Calculated properties

SrTi3O7 (P21/m), -1% uniaxial strain along [100] / HSE06 / calculated bandgap: 3.99 eV
C11H17NSe3 (P1) / HISS / calculated bandgap: 4.06 eV
PdAuIn (I4mm) / r2SCAN+rVV10 / DOS near E_F (about ±0.2 eV): 0.338 states/eV per atom / average Fermi velocity: 11.05 10⁵ m/s
BeCu3O4 (P-43m) / AM05 / DOS near E_F (about ±0.2 eV): 0.702 states/eV per atom
beta-TeO2, at a pressure of 4 GPa / HSE06+D3 / calculated bandgap: 3.24 eV; vs experiment: TeO2 (Pbca) at ambient pressure: optical gap 3.7 eV (optical absorption)
ZnMgSe2 (P1) / PBEsol / mean atomic volume: 24.3 Å³ per atom
LaCoAl6 (P4/mmm) / HSE03 / DOS near E_F (about ±0.2 eV): 0.372 states/eV per atom / Voigt–Reuss–Hill shear modulus: 55.40 GPa / VRH-averaged elastic modulus E: 138.1 GPa / single-crystal elastic constant C11: 157.6 GPa / single-crystal elastic constant C12: 57.05 GPa / single-crystal elastic constant C13: 55.38 GPa
BaLaPd2P2 (P-3m1), biaxially strained by -2.4% in the (0001) plane / vdW-DF-cx / DOS near E_F (about ±0.2 eV): 0.275 states/eV per atom
Co4FePtNi12 (P-1) / GAM / DOS near E_F (about ±0.4 eV): 1.202 states/eV per atom / degree of spin polarisation around E_F: -76.16 % / largest on-site spin moment: 2.927 μ_B
SbBr3 (P-31m) / HSE06 / calculated bandgap: 2.76 eV
Dy2RePt3Si4 (P-4m2) / PBEsol / ρ: 11.89 g/cm³ / average distance from each atom to its closest neighbor: 2.562 Å / lattice parameter along the a axis: 4.154 Å / lattice parameter c: 9.785 Å / mean bond length between the Dy site and its 16 nearest neighbours: 3.191 Å
NbCo2 (P6_3/mmc), -4.5% equibiaxial strain in (10-10), other strain components zero / HSE06 / DOS near E_F (about ±0.4 eV): 0.457 states/eV per atom / degree of spin polarisation around E_F: 0.93 % / largest on-site spin moment: 2.072 μ_B
CuFeO2 (C2/m) / PBEsol / total magnetic moment per atom: 0.00 μ_B/atom; vs experiment: CuFeO2 (delafossite, rhombohedral, R-3m): saturation moment per atom 1.25 μB (powder, in a saturating field, 8 K, pulsed-field magnetization)
rock-salt CoO (Fm-3m), biaxially strained by +0.8% in the (110) plane / HSE06 (remark: not the ground state) / largest on-site spin moment: 2.707 μ_B; vs experiment: unstrained CoO (NaCl type, Fm-3m): ordered moment 3.8 μB (for Co, extrapolated to 0 K)
CdZr3N (Cmcm) / PBEsol / mean atomic volume: 17.8 Å³ per atom
HfSe2 (Pca2_1) / r2SCAN / B_0: 86 GPa
Cr2VNb2N5 (P-1), atomic ordering with P-1 symmetry / PBEsol (remark: doubtful) / E_f: -0.89 eV/atom
C6H18Si2S (C2/c) / HSE06+D3 / ρ: 1.088 g/cm³ / average distance from each atom to its closest neighbor: 1.188 Å / lattice parameter along the a axis: 8.933 Å / lattice constant b: 10.84 Å / lattice parameter c: 11.48 Å / β (conventional cell): 101.6 degrees
Cs4RuO4 (C2/m) / rSCAN / total magnetic moment per atom: 0.22 μ_B/atom
Zr3Te2 (I4/mmm), biaxially strained by +1.5% in the (001) plane / rev-vdW-DF2 / mean atomic volume: 25.6 Å³ per atom
C12H12S4 (P2_1/c), at a pressure of 6 GPa / rVV10 (remark: doubtful: the cell isn't fully relaxed) / calculated bandgap: 0.86 eV
NiAs-type MoN, +3.6% [11-20]/[1-100] shear strain / PBEsol / DOS near E_F (about ±0.2 eV): 0.469 states/eV per atom / average Fermi velocity: 6.895 10⁵ m/s / energy relative to the unstrained structure: 7.636 meV/atom / shear stress τ: 7.028 GPa
AlGaN2 (P3m1), P3m1 order with 25% unlike pairs / r2SCAN0 / calculated bandgap: 5.14 eV
Cd8SeTe7 (R3m) / Stillinger-Weber (force field) / Voigt–Reuss–Hill shear modulus: 20.90 GPa / VRH-averaged elastic modulus E: 54.09 GPa / single-crystal elastic constant C11: 73.87 GPa / single-crystal elastic constant C12: 30.21 GPa / single-crystal elastic constant C13: 27.42 GPa / single-crystal elastic constant C33: 76.83 GPa